DFT results

LiAgPbSnS2Se2 (space group P1)
functional: r2SCAN
cell volume per atom: 25 Å^3/atom

MnTiBaP₂O (space group Pmmm, orthorhombic)
functional: r2SCAN
softest optical mode frequency at q = 0 (negative if unstable): 70.71 1/cm

Ir5Cu (space group P4/mmm)
functional: SevenNet-l3i5 (machine-learned potential)
remark: without LO-TO splitting
highest phonon wavenumber at q = 0 (without LO–TO splitting): 231 1/cm

Sn3GeSi2 (space group Imm2)
functional: SG4
enthalpy of formation: 0.1 eV atom⁻¹

barium platinum arsenide BaPt₂As (space group I4̄2d, tetragonal), at 1 GPa
functional: LDA
cell volume per atom: 26 Å^3/atom

lithium ruthenium chloride Li₂RuCl₆ (space group R3̄, rhombohedral)
functional: r2SCAN+D3(BJ)
remark: doubtful: the run may have ended in a false, metastable or unconverged electronic or spin state
softest optical mode frequency at q = 0 (negative if unstable): -550.0 1/cm

La3In2 (space group Immm), -3.6% biaxial strain in the (010) plane
functional: HSE06
calculated band-gap energy: 0.0 eV

CaMg₂Ag₂ intermetallic (space group I4/mmm, tetragonal), +2% biaxial strain in the (100) plane
functional: vdW-DF2
calculated band-gap energy: 0.0 eV

Hf2NiSn3 (space group R-3m)
functional: PET-OMat-S (machine-learned potential)
bulk modulus K: 99 GPa

SrNiAuCd (space group R3m), +4.5% biaxial strain in the (11-20) plane
functional: HSE06
cell volume per atom: 25 Å^3/atom

ZnS (space group P3m1)
functional: evGW@r2SCAN
calculated minimum direct band gap: 3.990 eV
observed: ZnS (cubic, F-43m): band gap 3.8 eV (single crystal)

CuPb2As3 (space group Cc), +3% biaxial strain in the (010) plane, other dimensions held
functional: HISS+SOC
calculated band-gap energy: 0.0 eV

CdMnSn intermetallic (space group P4/nmm, tetragonal)
functional: TASK
remark: not the ground state
net magnetization: 0.0 μB/atom

zinc-blende GaN, +1.2% biaxial strain in the (110) plane
functional: PBEsol+D3(BJ)
remark: without LO-TO splitting
highest phonon wavenumber at q = 0 (without LO–TO splitting): 540 1/cm
observed: unstrained GaN (F-43m): highest zone-centre phonon 552 cm⁻¹

radium magnesium bismuth hydride RaMgBiH (space group P3m1, trigonal)
functional: PBEsol
single-crystal elastic constant C13: 18.49 GPa
single-crystal elastic constant C33: 36.09 GPa
single-crystal elastic constant C44: 26.45 GPa
Poisson's ratio (Hill): 0.221
polycrystalline longitudinal sound velocity: 2.977 km s⁻¹
shear sound speed (polycrystalline): 1.782 km s⁻¹

Mg₂Cd₂STe₃ (space group Amm2, orthorhombic)
functional: PET-MAD-S 1.6 (machine-learned potential)
bulk modulus K: 41 GPa

orthorhombic SnCd₂O₄, -1.2% biaxial strain in the (100) plane
functional: r2SCAN
remark: without LO-TO splitting
highest phonon wavenumber at q = 0 (without LO–TO splitting): 615 1/cm

Ga₂B₂N₂SbAs (space group Cm, monoclinic)
functional: optB88-vdW
density of states within about 0.2 eV of the Fermi energy: 0.083 states/eV per atom

Ti3Ru4Al (space group R-3m)
functional: PBEsol
enthalpy of formation: -0.8 eV atom⁻¹

CrB-type NbB (space group Cmcm), +1.6% biaxial strain in the (001) plane
functional: OFR2
cell volume per atom: 12 Å^3/atom
observed: unstrained NbB (Cmcm): volume 11.39 Å³/atom (diffraction)

AsPO2F6 (space group P-1)
functional: SevenNet-l3i5+D3(BJ) (machine-learned potential)
Hill shear modulus: 5.65 GPa
Young's modulus E in the Hill approximation: 14.49 GPa
Poisson's ratio (Hill): 0.282

Al₂NP (space group Pmc2₁, orthorhombic), -4.5% uniaxial strain along [010], other dimensions held
functional: r2SCAN
calculated minimum direct band gap: 1.363 eV

TiMoNi₂Zn₂ intermetallic (space group P3̄m1, trigonal)
functional: PBEsol
density of states within about 0.2 eV of the Fermi energy: 0.427 states/eV per atom
Hill shear modulus: 87.40 GPa
Young's modulus E in the Hill approximation: 226.4 GPa
single-crystal elastic constant C11: 332.8 GPa
single-crystal elastic constant C12: 126.2 GPa
single-crystal elastic constant C13: 94.21 GPa

potassium rubidium thallium oxide KRbTl₂O₂ (space group Cm, monoclinic)
functional: r2SCAN
conduction-band effective mass: 0.42 m₀